## Hf2MoN3 in No. 71, 12 GPa
revPBE results
density of states within about 0.2 eV of the Fermi level: 0.369 states/eV per atom

## MoReS2Te2 in No. 44, ε_biax = -1.2% in the (001) plane
WC results
density of states within about 0.4 eV of the Fermi level: 0.400 states/eV per atom

## ordered Ta0.5Nb0.5WAs4 in No. 8, (100) in-plane biaxial strain of -3%, no out-of-plane cell relaxation
r²SCAN results
density of states within about 0.4 eV of the Fermi level: 0.287 states/eV per atom
energy relative to the unstrained cell: 37.72 meV/atom
mean in-plane stress, positive in tension: -12.35 GPa

## CuInO8W2 in No. 3, [001] axis strained uniaxially by -1%
GGA-PBE results
energy relative to the unstrained cell: 0.624 meV/atom
uniaxial stress, positive in tension: -1.666 GPa

## CF5Y3 in No. 189, 2 GPa
r²SCAN results
calculated band gap: 1.45 eV

## orthorhombic GeSe, ε_biax = +2% in the (100) plane
GW (G₀W₀@PBE) results
calculated band gap: 1.28 eV
measured: unstrained GeSe (Pnma): band gap 1.0 eV (single crystal, optical absorption)

## ordered In0.2Ga0.6Al0.2Sb in No. 44, (001) in-plane biaxial strain of +2.4%, no out-of-plane cell relaxation
PBE+D4 results
remark: doubtful
energy relative to the unstrained cell: 10.97 meV/atom

## Al3B5N4P4 in No. 8
GGA-PBE results
remark: doubtful: the average over energy may be far from the value at the Fermi level itself, and can even change the other way
density of states within about 0.4 eV of the Fermi level: 0.141 states/eV per atom

## B6N5Sb in No. 155
r²SCAN results
remark: doubtful: it includes the strain energy of another functional's geometry
formation energy: -0.36 eV/atom

## Ag3Cu9Sn4 in No. 6, [001] axis strained uniaxially by +3%
GGA-PBE results
uniaxial stress, positive in tension: 1.764 GPa

## Lu3TaO7 in C2221
MACE-MPA-0 (machine-learned potential) results
formation energy: -3.63 eV/atom

## F3HgPb in No. 161
GGA-PBEsol results
formation energy: -1.62 eV/atom

## Al2NP2Sb in No. 119
PBE+D3 results
remark: doubtful: it includes the strain energy of another functional's geometry
formation energy: -0.25 eV/atom

## Al2PBi in R3m, +0.75% biaxial strain in the (11-20) plane
PET-OMat-S (machine-learned potential) results
energy relative to the unstrained cell: 0.920 meV/atom
mean in-plane stress, positive in tension: 0.755 GPa

## ordered PbZr0.5Ti0.5O3 in No. 25
r²SCAN results
remark: doubtful
mean electron effective mass: 1.10 m_e

## CaF4Mn in No. 140, ε_biax = +2.4% in the (001) plane
GGA-PBE results
lattice constant a: 5.591 Å
lattice constant c: 10.69 Å
density: 3.401 g/cm³
mean distance to the nearest neighbour: 2.136 Å
shortest distance from Mn to its first shell of neighbours: 2.082 Å
longest distance from Mn to its first shell of neighbours: 2.082 Å

## MoSTe, isolated sheet, -1% uniaxial strain along the shortest lattice vector
r²SCAN results
mean electron effective mass: 0.64 m_e

## AlAuO2 in No. 123
vdW-DF2 results
mean Fermi velocity: 1.850 10⁵ m/s

## ordered GeTe0.75Se0.25 in No. 160
GGA-PBEsol results
elastic constant C44: 41.80 GPa
Poisson's ratio (Hill average): 0.213
longitudinal speed of sound in a polycrystal: 3.691 km/s
transverse speed of sound in a polycrystal: 2.229 km/s
elastic Debye temperature: 249.5 K

## GeSi5VW2 in No. 8
MACE-MPA-0 (machine-learned potential) results
lowest optical phonon at the zone centre (negative if imaginary): 115.5 cm⁻¹

## HfSSe in No. 156, (0001) in-plane biaxial strain of +1%, no out-of-plane cell relaxation
MACE-MPA-0+D3(BJ) (machine-learned potential) results
remark: without LO-TO splitting
highest zone-center phonon frequency: 300 cm-1

## Mg3O6Te in No. 148
GGA-PBEsol results
remark: doubtful
hole mass (harmonic mean over directions): 3.574 m_e

## MgS2SeZn2 in No. 44
GGA-PBEsol results
formation energy: -0.94 eV/atom

## O8SiSn2Zr in No. 156
PW91 results
hole mass (harmonic mean over directions): 3.017 m_e

## CuO2Sn in No. 99
PBE+D3(BJ) results
remark: doubtful
volume: 15.5 Å³/atom

## cubic O2Zr in No. 225
HSE06@PBE results
calculated band gap: 5.47 eV
measured: band gap 5.8 eV (cubic fluorite, indirect)

## BiGaIn2O6 in No. 146
GGA-PBEsol results
formation energy: -1.60 eV/atom

## AlP in No. 166, 12 GPa
DFT-LDA results
remark: doubtful: the gap is so narrow that the bands may be inverted
mean electron effective mass: 0.17 m_e

## paraelectric SbSI in Pnma, +1.2% uniaxial strain along [010]
DFT-LDA results
remark: doubtful
hole mass (harmonic mean over directions): 0.428 m_e

## As2W in No. 12
r²SCAN results
density of states within about 0.2 eV of the Fermi level: 0.356 states/eV per atom

## Fe3La4O10 in No. 139
GGA-PBEsol results
density: 7.253 g/cm³
mean distance to the nearest neighbour: 2.079 Å
lattice constant a: 3.790 Å
lattice constant c: 28.15 Å
mean distance from the Fe site to its 6 nearest neighbours: 1.944 Å

## ordered AlP0.5Sb0.5 in No. 123, 3 GPa
optB88-vdW results
density of states within about 0.2 eV of the Fermi level: 0.531 states/eV per atom